At the GFN1-xTB (tight binding) level, B4AsP3 in P-43m, cubic shows a harmonic mean of the directional hole effective masses of 0.224 m0, a Hill shear modulus of 132.9 GPa, a Hill-averaged Young's modulus of 311.8 GPa, a highest zone-center phonon frequency of the computed cell of 761.1 cm⁻¹, a mixing energy relative to BP and BAs in the F-43m structure of 16.44 meV atom⁻¹ and a ν (Hill average) of 0.173.
At the r²SCAN level, PdK2H6 in Fm-3m, cubic shows a D_calc of 2.353 g/cm^3, a mean distance to the closest neighbouring atom of 1.912 Å, a lattice parameter a of 8.134 Å and an average distance from the K site to its 12 nearest neighbors of 2.904 Å.
According to r2SCAN+SOC, Ag2Y2TeSSe2 in Cm, monoclinic has a formation enthalpy of -1.38 eV per atom.
At the r²SCAN level, CuLu3O6 in P-1, triclinic (+2% axial strain in the [100] direction) shows a ΔE vs. the undeformed cell of 2.615 meV atom⁻¹ and an axial stress under uniaxial loading (tensile positive) of 3.391 GPa.
At the PET-OMat-S (machine-learned potential) level, zinc-blende MnTe (remark: without LO-TO splitting) shows a highest-frequency Γ mode without LO–TO splitting of 172 cm⁻¹. In the lab, MnTe (F-43m) shows a highest zone-centre phonon of 190 cm⁻¹ (film, 17 K, Raman scattering).
At the TASK level, PbSe2 in Pa-3, cubic ((111) biaxial strain, ε = +2.4%) shows a calculated E_gap of 1.12 eV.
According to optB88-vdW, Na2H2SSe in Pm, monoclinic has a formation enthalpy of -0.79 eV per atom.
At the SCAN+rVV10 level, RuNb3 in Immm, orthorhombic shows a volume of 16.6 Å³ per atom.
At the r²SCAN level, AuPdTi6 in Pm-3, cubic (remark: without LO-TO splitting) shows a highest-frequency Γ mode without LO–TO splitting of 296 cm⁻¹.
According to rVV10, Sn2ZrS4Se2 in P3m1, trigonal (+3% axial strain in the [11-20] direction) (remark: without LO-TO splitting) has a highest-frequency Γ mode without LO–TO splitting of 314 cm⁻¹.
At the r2SCAN+rVV10 level, CaSbS2Br in C2/m, monoclinic (remark: doubtful: it includes the strain energy of another functional's geometry) shows a formation enthalpy of -1.43 eV per atom.
At the GGA-PBEsol level, AlNaPo2 in I4/mcm, tetragonal (remark: doubtful) shows a static relative permittivity of 18.7.
According to r²SCAN, AgK2F3 in Immm, orthorhombic has a static relative permittivity of 8.3.
At the SevenNet-l3i5 (machine-learned potential) level, CsRb3Te2 in P-4m2 shows a min. optical phonon freq. at Γ (imag. as negative) of 38.56 cm⁻¹.
According to r²SCAN, Ca3N2 in P6_3/mmc, hexagonal has a calculated minimum direct energy gap of 1.802 eV. Measurements on Ca3N2 (α, anti-bixbyite, Ia-3) find a band gap of 1.55 eV.
According to GGA-PBEsol, BeCd2ZnTe4 in R3m has a second-order elastic constant C13 of 30.60 GPa, a second-order elastic constant C33 of 91.10 GPa, a second-order elastic constant C44 of 17.29 GPa, a ν (Hill average) of 0.318, a v_L (polycrystal) of 3.541 km/s and a v_t (polycrystal) of 1.831 km/s.
According to r²SCAN, LaBaNO in R3m, rhombohedral has an effective mass of electrons of 0.67 m0.
According to HISS, Y2ZrN3 in I4/mmm (remark: without LO-TO splitting) has a highest-frequency Γ mode without LO–TO splitting of 577 cm⁻¹.
At the vdW-DF3-opt2 level, MoNbNi in Ima2 shows a volume of 14.6 Å³ per atom.
At the mBEEF level, Cs4AuIBrCl in P2/m shows a volume of 51.6 Å³ per atom.
According to HISS, SnGe7Si4 in P3m1, trigonal has a volume of 22.4 Å³ per atom.
According to r²SCAN, HgTe in P42/mnm (+1.5% biaxial strain in the (001) plane) has a ΔE vs. the undeformed cell of 2.541 meV atom⁻¹ and an average in-plane stress (tensile positive) of 0.722 GPa.
At the r²SCAN level, ThZnLi2Te4 in P2/m, monoclinic shows a D_calc of 5.994 g/cm^3, a mean distance to the closest neighbouring atom of 2.929 Å, a lattice parameter a of 7.506 Å, a b of 4.287 Å, a lattice parameter c of 7.518 Å and a β (conventional cell) of 109.8 degrees.
At the HISS+SOC level, Ta2Cu2Si2AsP in P4mm shows a calculated E_gap of 0.00 eV.
At the optB88-vdW level, TaRbSI4 in C2, monoclinic shows a calculated minimum direct energy gap of 1.219 eV.
According to EAM (force field), fcc Al has a volume of 16.6 Å³ per atom. Measurements on it find a volume of 16.60 Å³/atom (diffraction).
At the r²SCAN level, Lu2Zr2Ag in I4/mmm (on the lattice of Sc2Zr2Ag) shows a mean distance to the closest neighbouring atom of 3.059 Å and an average distance from the Lu site to its 12 nearest neighbors of 3.151 Å.
According to PET-OMat-S (machine-learned potential), cuprite (Cu2O) (+3% axial strain in the [110] direction) has a volume of 13.0 Å³ per atom. In experiments on unstrained Cu2O (Pn-3m), the volume is 12.97 Å³/atom (diffraction).
At the LDA level, GaAl3Rh4Y2 in Amm2, orthorhombic shows a mean density of states in a window of roughly ±0.4 eV centred on E_F of 0.492 states/eV per atom.
At the LDA level, Y3As2Bi in P-3m1 (-1.6% biaxial strain in the (0001) plane) shows a mean density of states in a window of roughly ±0.2 eV centred on E_F of 0.232 states/eV per atom.
At the GGA-PBEsol level, FeCrV4Nb6 in C2/m, monoclinic shows an incompressibility of 199 GPa.
At the rev-vdW-DF2 level, Ag3CdAu2Pd6 in I4mm, tetragonal shows a mean density of states in a window of roughly ±0.4 eV centred on E_F of 0.602 states/eV per atom.